HSE06 run on LiAgB₂Te₄ (space group I4̄, no. 82) finished: formation energy from the elements = -0.09 eV/atom
PBEsol run on HfSn₂PtS₈ (space group C2/m, no. 12), -3% (100) biaxial strain finished: V/N = 21.3 Å³ per atom
PBEsol run on Ta₂BeNb₃ (space group R3̄m, no. 166) finished: minimum optical phonon frequency ω_min at the Γ point (imaginary modes negative) = 24.52 cm⁻¹
HSE06 run on KZnHgGaSe₄ (space group I4̄, no. 82) (remark: doubtful: the cell and its end members may not have kept one structure) finished: ΔE_mix vs. I4̄ KZn₂GaSe₄ and I4̄ KHg₂GaSe₄ = 3.114 meV per atom
vdW-DF2 run on CaMg₂Ag₂ (space group I4/mmm, no. 139) (remark: without LO-TO splitting) finished: highest optical phonon frequency at Γ = 264 cm⁻¹
r2SCAN run on Hf2NbIrO8 (space group Cmm2) (remark: without LO-TO splitting) finished: highest optical phonon frequency at Γ = 790 cm⁻¹
r2SCAN run on HfZrGe₂As₂ (space group P4mm, no. 99) finished: incompressibility = 119 GPa
LDA (VWN) run on ordered GeSe₀.₅Te₀.₅ (space group R3m, no. 160) (remark: doubtful: the gap is so narrow that the bands may be inverted) finished: hole effective mass (harmonic mean over directions) = 0.288 mₑ
PBEsol run on Ba₂As (space group I4/mmm, no. 139) (remark: doubtful) finished: a = 4.904 Å; vs lab value: a = 5.13, c = 17.36 Å (diffraction)
HSEsol run on V3SnO8 (space group Immm) (remark: doubtful) finished: calculated energy band gap = 1.92 eV
HSE06 run on InAl₃N₂P₂ (space group P3m1, no. 156) finished: transverse acoustic velocity vT in polycrystalline form = 3.957 km/s, Debye characteristic temperature from elastic data = 516.9 K
r2SCAN run on SbAlO₃ (space group Pm3̄m, no. 221) finished: formation energy from the elements = -1.98 eV/atom
PBEsol run on CsCuCdS₂ (space group Cmme, no. 67) finished: incompressibility = 23 GPa
HISS run on Sb₂Te₃ (space group P2₁/m, no. 11) finished: calculated energy band gap = 0.45 eV; vs lab value: Sb2Te3 (R-3m): band gap = 0.3 eV (300 K)
PET-MAD-S 1.6+D3(BJ) (machine-learned potential) run on Se₂Cl (space group C2/m, no. 12) finished: V/N = 25.9 Å³ per atom
PET-OMat-S (machine-learned potential) run on Cu2CdSiS2Te2 (space group Fmm2) finished: minimum optical phonon frequency ω_min at the Γ point (imaginary modes negative) = 35.71 cm⁻¹, orientation-averaged phonon thermal conductivity at 300 K = 1.725 W/(m K), average lattice thermal conductivity of the isotopically pure crystal at 300 K = 1.742 W/(m K)
PET-OMat-S (machine-learned potential) run on ordered Cd₀.₅Hg₀.₅Se (space group Pmn2₁, no. 31) finished: orientation-averaged phonon thermal conductivity at 300 K = 1.410 W/(m K), average lattice thermal conductivity of the isotopically pure crystal at 300 K = 1.415 W/(m K)
SevenNet-l3i5 (machine-learned potential) run on NbMo₂SiC₄ (space group P3m1, no. 156) (remark: doubtful: it relaxed to a cell whose proportions differ from the given one's by over 8%) finished: incompressibility = 242 GPa
r2SCAN run on HfHgTe₂ (space group P3m1, no. 156) finished: formation energy from the elements = -0.70 eV/atom
r2SCAN run on Zr2AuB2 (space group Cmmm) finished: V/N = 14.3 Å³ per atom
r2SCAN run on HfTaNbCu (space group F-43m), on the lattice of HfTaNbIr finished: mean nearest-neighbor separation = 2.819 Å, ⟨d⟩ from the Cu site to its 8 NNs = 2.819 Å
PBEsol run on Ta2CdCl6 (space group C2/m) (remark: doubtful: it includes the strain energy of another functional's geometry) finished: formation energy from the elements = -1.11 eV/atom
PET-OMat-S (machine-learned potential) run on SnSi6C (space group Pm) finished: formation energy from the elements = 0.23 eV/atom
rVV10 run on RbTaSCl4 (space group C2) finished: GH = 8.13 GPa, VRH-averaged elastic modulus E = 20.79 GPa, Poisson's ratio (Hill) = 0.279, longitudinal sound velocity vl (polycrystalline) = 2.638 km/s, transverse acoustic velocity vT in polycrystalline form = 1.461 km/s
r2SCAN run on FeGe2 (space group I4/mcm), +0.8% biaxial strain in the (110) plane finished: minimum optical phonon frequency ω_min at the Γ point (imaginary modes negative) = 126.5 cm⁻¹
AM05 run on PtAg₃ (space group Pm3̄m, no. 221), uniaxially strained by +1% along [111] finished: calculated energy band gap = 0.00 eV
LDA run on Ni5In (space group Cmmm) finished: total magnetic moment per atom = 0.17 μB/atom
PET-OMat-S (machine-learned potential) run on AgAlTe₂ (space group Pmn2₁, no. 31), +0.8% (100) biaxial strain (remark: without LO-TO splitting) finished: highest optical phonon frequency at Γ = 333 cm⁻¹
PBEsol run on K₂CdSiO₄ (space group I4̄, no. 82) finished: V/N = 15.7 Å³ per atom
rVV10 run on Te4Bi3AsSe2 (space group Cm) finished: V/N = 32.6 Å³ per atom
PBEsol run on AgMg₂AlS₄ (space group I4̄2m, no. 121) finished: electron effective mass m* = 0.23 mₑ
PBEsol run on Mg₂Cd₃SSe₄ (space group R3m, no. 160), -0.75% (0001) biaxial strain finished: E_strain = 0.818 meV per atom, mean in-plane stress σ∥ (positive = tensile) = -0.660 GPa